Within DFT (r2SCAN), hexagonal AlHf6BSb [P-6, No. 174] (same cell size and shape as Ti6AlBSb) is found to have a N(E) within ~0.2 eV of E_F of 0.464 states/eV per atom.

Within DFT (PBEsol), ZrN [Fm-3m] (on the lattice of NbN) is found to have a N(E) within ~0.2 eV of E_F of 0.294 states/eV per atom.

Within DFT (PBE), cubic calcium tin oxide (remark: doubtful) is found to have a hole effective mass m_h* harmonically averaged over directions of 1.023 mₑ.

Within DFT (r2SCAN), hexagonal ZnMgO2 [P-6m2, No. 187] (ε_[0001] = +0.8%, uniaxial) is found to have an average volume per atom of 11 Å3/atom.

marcasite-type osmium diphosphide was studied in hybrid DFT (HSE06), where its calculated min. direct gap equals 1.905 eV.

Within DFT (LDA), orthorhombic Ni2LuLaO6 [Imm2, No. 44] (spin-restricted) (remark: doubtful: it includes the strain energy of another functional's geometry) is found to have a total energy relative to the FM-initialised calculation of -0.28 meV per Ni atom.

α-tungsten carbide (ε_biax = -3% in the (0001) plane) was studied in PET-OMat-S (machine-learned potential), where its total energy per atom referenced to zero strain equals 52.78 meV atom⁻¹ and its average in-plane stress (tensile positive) equals -28.06 GPa.

Measurements on unstrained MoSi2 (I4/mmm) find a volume of 13.42 Å³/atom (diffraction). α-MoSi2 [I4/mmm] (+1.6% uniaxial strain along [110]) was studied in DFT (PBEsol), where its average volume per atom equals 13 Å3/atom.

Within SevenNet-0 (machine-learned potential), CuPt-ordered AlGaAs2 (+3.6% biaxial (0001) strain at constant perpendicular cell length) is found to have a total energy per atom referenced to zero strain of 25.81 meV atom⁻¹ and an average in-plane stress (tensile positive) of 4.407 GPa.

Within PET-MAD-S 1.6+D3(BJ) (machine-learned potential), BeBr2 [Ibam] (-1.5% uniaxial strain along [001]) is found to have a total energy per atom referenced to zero strain of 1.065 meV atom⁻¹ and an applied uniaxial stress (σ > 0 for tension) of -0.821 GPa.

rhombohedral Ga3Al2As4Bi [R3m, No. 160] was studied in DFT (PBE) (remark: doubtful), where its Hill-averaged shear modulus G_H equals 34.26 GPa, its Young's modulus E in the Hill approximation equals 85.37 GPa, its elastic tensor component C11 equals 108.5 GPa, its elastic tensor component C12 equals 33.10 GPa, its elastic tensor component C13 equals 26.34 GPa and its elastic tensor component C33 equals 115.4 GPa.

Within DFT (PBEsol), a 2D form of FeMnTe2 (uniaxially strained in-plane by -2%, normal to a shortest lattice vector) is found to have a magnetization M of 0.9 Bohr magnetons per atom.